We ran r²SCAN on zircon-type ScPO4 in I41/amd and found that its V/N is 10 Å^3/atom. Experimentally, ScPO4 (I41/amd) has a volume of 10.43 Å³/atom (diffraction).
We ran HSE on La3YO6 in R-3 and found that its magnetic moment is 0.0 Bohr magnetons per atom.
When Na4WO5 in P-1 is calculated with the RPA on the volume (on PBEsol's orbitals), the equilibrium volume V_0 within the random phase approximation (RPA) is 11.96 Å^3/atom.
We ran r2SCAN+Gutzwiller on Ti5Ga3O in P63/mcm and found that its ratio of the Gutzwiller effective mass to the band mass is 1.09 and its single-axis root-mean-square local moment of the most magnetic atom in the Gutzwiller approximation is 1.55 Bohr magnetons.